Ag2Hg7P8I6 (C2/m): theory against experiment

Volume
- calculated, r2SCAN+rVV10: 25.95 Å³/atom
- expt.: 25.70 Å³/atom (173 K, diffraction)